Task: estimate the r2SCAN meta-GGA result for thortveitite-type cadmium pyrovanadate.
Answer: net moment 0.00 μB per atom

Q: What does r2SCAN meta-GGA give for Zr2RhAu3 (space group #123)?
A: The shear modulus is 13 GPa and the Young's modulus is 39 GPa.

Task: estimate the r2SCANh result for Ag2ZnSiO4 (space group Pc).
Answer: calculated band gap 1.92 eV

Q: What does r2SCAN+rVV10 give for Ra4SnSiS8 (space group Pmc21)?
A: The density is 5.37 g/cm³, the energy above competing phases is 15 meV/atom and the cohesive energy is 4.57 eV/atom.

Q: What does r2SCAN meta-GGA give for Ca2AuN (space group #63)?
A: The net moment is 0.00 μB per atom.

Q: What does r2SCAN meta-GGA give for TiCu3Zn (space group Cmcm)?
A: The elongation of the equilibrium shape is 1.02, the flatness of the equilibrium shape is 1.02, the share of the equilibrium shape on its main form of face is 29 %, the mean surface energy of the equilibrium shape is 1.86 J/m², the formation energy of a 5 nm particle is 0.056 eV per atom and the sphericity of the equilibrium shape is 0.95.

Q: What does the study of a defect in HSE06 (with r2SCAN's lattice and size correction) give for a calcium-on-gallium antisite defect in calcium-ferrite-type CaGa2O4?
A: The defect's donor level by HSE06, below the conduction-band bottom is 4.21 eV, the defect's acceptor level by HSE06, above the valence-band top is 0.88 eV and the defect's deepest level by HSE06, from the nearer band edge is 0.88 eV.

Task: estimate the r2SCAN+rVV10 result for NdGaSi2O7 (space group #14).
Answer: volume 11.4 Å³ per atom

Task: estimate the the study of a defect (r2SCAN, against HSE06's band edges) result for a silicon interstitial defect in weberite-type La3TaO7.
Answer: defect's formation energy in mid-gap, under the growth that favours it -1.83 eV and interstitial's formation energy in mid-gap, from its element -2.70 eV

Q: What does DFT (PBEsol) give for ScMoB4 (space group #71)?
A: The calculated band gap is 0.00 eV.

Task: estimate the r2SCAN meta-GGA result for lithium orthovanadate (Li3VO4) (space group #31).
Answer: depth of the self-trapped electron's level 1.97 eV and electron self-trapping energy 0.93 eV

Task: estimate the r2SCAN+D4 result for Hf3Te2 (space group #139).
Answer: density 10.43 g/cm³ and states at Fermi level 0.373 per eV per atom

Task: estimate the r2SCAN meta-GGA result for ZnGa3ON3 (100) (space group #1).
Answer: surface energy 1.65 J/m²

Task: estimate the r2SCAN+rVV10 result for γ′-trinickel aluminide.
Answer: largest atomic moment 0.36 μB, magnetisation 0.24 T, size of the spin polarisation at Fermi level 60 % and lead of parallel spins over the best other order 27 meV per magnetic atom
Measurements on Ni3Al (Pm-3m) find an ordered moment of 0.075 μB (cubic Cu3Au type (L1_2), for Ni, magnetisation) and a saturation moment per atom of 0.0575 μB (L12).

Q: What does r2SCAN meta-GGA give for AgAu3S2 (01-12) (space group #166)?
A: The surface energy is 0.33 J/m².

Task: estimate the r2SCAN for the defects, against the other code's G0W0 band edges result for Lu3SbO7 (space group #63).
Answer: p-type doping limit above G0W0's valence-band top 1.74 eV and n-type doping limit below G0W0's conduction-band bottom 1.26 eV

Q: What does r2SCAN meta-GGA give for ThFe5 (space group #191)?
A: The energy of formation is 0.02 eV per atom.

Task: estimate the r2SCAN+rVV10 result for Bi3AsS6 (space group #11).
Answer: energy of formation -0.31 eV per atom

Q: What does the study of a defect (r2SCAN, against HSE06's band edges) give for antimony replacing silicon in zinc silicate (Zn2SiO4) (space group #122)?
A: The defect's formation energy in mid-gap, under the growth that favours it is 0.96 eV.

Q: What does r2SCAN+rVV10 give for the (001) surface of Nd3ZnO (space group Cmcm)?
A: The surface energy is 1.30 J/m².

Task: estimate the HSE06 hybrid DFT result for Ca3ZnO4 (space group #123).
Answer: calculated band gap 4.02 eV

Q: What does r2SCAN+U give for BaCoO2 (space group P3121)?
A: The shear modulus is 32 GPa and the Young's modulus is 85 GPa.

Task: estimate the RPBE result for hexagonal Sb2Te (space group P-3m1) (remark: on (0001)).
Answer: double layer's capacitance in RPBE 10.8 μF/cm² and potential of zero charge in RPBE -0.59 V

Q: What does HSE06 hybrid DFT give for CaAl2Si2-type BaCd2As2 (space group #164)?
A: The calculated band gap is 0.98 eV.
Measurements on it find a band gap of 0.73 eV (powder, photoluminescence).